Crystal & Space group & Case & Theory & Result & expt. \\
\hline
CsCu3CdF12 & R-3m & double counting: following, kelvin: 600 & PBEsol+DMFT at 600 K, paramagnetic & DMFT gap in the paramagnetic phase 3.9 eV; largest PM-state long-lived site magnetic moment along one axis calculated with DMFT 1.8 μB; maximum root-mean-square z component of the instantaneous local moment in DMFT 1.84 μB & - \\
Yb6Ni3Al7O24 & I-43d & double counting: following, kelvin: 1200 & PBEsol+DMFT at 1200 K with no 4f levels on trivalent Yb, paramagnetic & DMFT gap in the paramagnetic phase 3.5 eV; largest PM-state long-lived site magnetic moment along one axis calculated with DMFT 2.7 μB; maximum root-mean-square z component of the instantaneous local moment in DMFT 2.73 μB & - \\
Sc4Fe2PdHg & R-3m, No. 166 & double counting: fixed, kelvin: 600 & PBEsol+DMFT at 600 K with a fixed double counting, paramagnetic & DMFT gap in the paramagnetic phase 0.0 eV; DMFT mass enhancement 1.5; DMFT electronic specific heat coefficient per formula unit 27.3 mJ/(mol K²); largest PM-state long-lived site magnetic moment along one axis calculated with DMFT 0.7 μB; maximum root-mean-square z component of the instantaneous local moment in DMFT 1.87 μB & - \\
ZrV2Sn & Fm-3m & double counting: following, kelvin: 600 & PBEsol+DMFT at 600 K, paramagnetic & DMFT gap in the paramagnetic phase 0.0 eV; largest PM-state long-lived site magnetic moment along one axis calculated with DMFT 2.3 μB; maximum root-mean-square z component of the instantaneous local moment in DMFT 2.85 μB & - \\
Gd2MnFeC4 & Pmm2, No. 25 & double counting: following, kelvin: 600 & PBEsol+DMFT at 600 K, paramagnetic & DMFT gap in the paramagnetic phase 0.0 eV; largest PM-state long-lived site magnetic moment along one axis calculated with DMFT 2.0 μB; maximum root-mean-square z component of the instantaneous local moment in DMFT 2.68 μB & - \\
FeNbI6 & P-31m, No. 162 & j: 0.3, double counting: following, kelvin: 600 & PBEsol+DMFT at 600 K with J = 0.3 eV, paramagnetic & DMFT gap in the paramagnetic phase 0.4 eV; largest PM-state long-lived site magnetic moment along one axis calculated with DMFT 2.7 μB; maximum root-mean-square z component of the instantaneous local moment in DMFT 2.76 μB & - \\
CrFeNi2 & Pmma, No. 51 & double counting: fixed, kelvin: 600 & PBEsol+DMFT at 600 K with a fixed double counting, paramagnetic & DMFT gap in the paramagnetic phase 0.0 eV; long-time μ_loc (DMFT) 2.0 μB; instantaneous on-site magnetic moment m_inst (DMFT) 2.51 μB & - \\
Sr3MnN3H & P63/m & double counting: fixed, kelvin: 600 & PBEsol+DMFT at 600 K with a fixed double counting, paramagnetic & DMFT gap in the paramagnetic phase 0.0 eV; DMFT mass enhancement 2.0; DMFT electronic specific heat coefficient per formula unit 49.4 mJ/(mol K²); largest PM-state long-lived site magnetic moment along one axis calculated with DMFT 1.1 μB; maximum root-mean-square z component of the instantaneous local moment in DMFT 1.96 μB & - \\
CrGe2O6 & P4_2/mnm, No. 136 & double counting: following, kelvin: 1200 & PBEsol+DMFT at 1200 K, paramagnetic & DMFT gap in the paramagnetic phase 0.3 eV; largest PM-state long-lived site magnetic moment along one axis calculated with DMFT 2.0 μB; maximum root-mean-square z component of the instantaneous local moment in DMFT 2.33 μB & - \\
westerveldite (FeAs) & - & double counting: fixed, kelvin: 600 & PBEsol+DMFT at 600 K with a fixed double counting, paramagnetic & DMFT gap in the paramagnetic phase 0.0 eV; DMFT mass enhancement 2.2; DMFT electronic specific heat coefficient per formula unit 18.3 mJ/(mol K²); largest PM-state long-lived site magnetic moment along one axis calculated with DMFT 0.8 μB; maximum root-mean-square z component of the instantaneous local moment in DMFT 1.89 μB & FeAs (Pnma): band gap 0 eV (metallic, no gap) \\
MnTlAs & P4/nmm & double counting: fixed, kelvin: 600 & PBEsol+DMFT at 600 K with a fixed double counting, paramagnetic & DMFT gap in the paramagnetic phase 0.0 eV; largest PM-state long-lived site magnetic moment along one axis calculated with DMFT 3.6 μB; maximum root-mean-square z component of the instantaneous local moment in DMFT 3.72 μB & - \\
Co9Ni7H4 & R3m & double counting: fixed, kelvin: 600 & PBEsol+DMFT at 600 K with a fixed double counting, paramagnetic & DMFT gap in the paramagnetic phase 0.0 eV; maximum root-mean-square z component of the instantaneous local moment in DMFT 1.66 μB & - \\
BeMnCl4 & I-4, No. 82 & double counting: following, kelvin: 1200 & PBEsol+DMFT at 1200 K, paramagnetic & DMFT gap in the paramagnetic phase 6.2 eV; largest PM-state long-lived site magnetic moment along one axis calculated with DMFT 4.9 μB; maximum root-mean-square z component of the instantaneous local moment in DMFT 4.88 μB & - \\
NaMnO2 & Cmc2_1, No. 36 & double counting: following, kelvin: 600 & PBEsol+DMFT at 600 K, paramagnetic & DMFT gap in the paramagnetic phase 2.4 eV; largest PM-state long-lived site magnetic moment along one axis calculated with DMFT 3.9 μB; maximum root-mean-square z component of the instantaneous local moment in DMFT 3.98 μB & - \\
Cs2Ti2Sb2O & C2/m, No. 12 & double counting: fixed, kelvin: 600 & PBEsol+DMFT at 600 K with a fixed double counting, paramagnetic & DMFT gap in the paramagnetic phase 0.0 eV; DMFT mass enhancement 2.0; DMFT electronic specific heat coefficient per formula unit 46.7 mJ/(mol K²); largest PM-state long-lived site magnetic moment along one axis calculated with DMFT 0.7 μB; maximum root-mean-square z component of the instantaneous local moment in DMFT 1.62 μB & - \\
FeNbBr6 & P-31m, No. 162 & double counting: fixed, kelvin: 600 & PBEsol+DMFT at 600 K with a fixed double counting, paramagnetic & DMFT gap in the paramagnetic phase 0.0 eV; largest PM-state long-lived site magnetic moment along one axis calculated with DMFT 3.5 μB; maximum root-mean-square z component of the instantaneous local moment in DMFT 3.57 μB & - \\